Calculated properties

As1 Mn2 (P4/nmm) (+2.4% uniaxial strain along [110]) was studied in MACE-MPA-0 (machine-learned potential), where its mean atomic volume equals 14.1 A^3/atom. Experiment gives unstrained As1 Mn2 (P4/nmm) a volume of 14.86 Å³/atom (diffraction).